First-principles data

| compound | measured | functional | energy of formation [eV per atom] |
|---|---|---|---|
| CsCl-type ScAg | formation enthalpy = -52.5 kJ/mol | BEEF-vdW | -0.24 |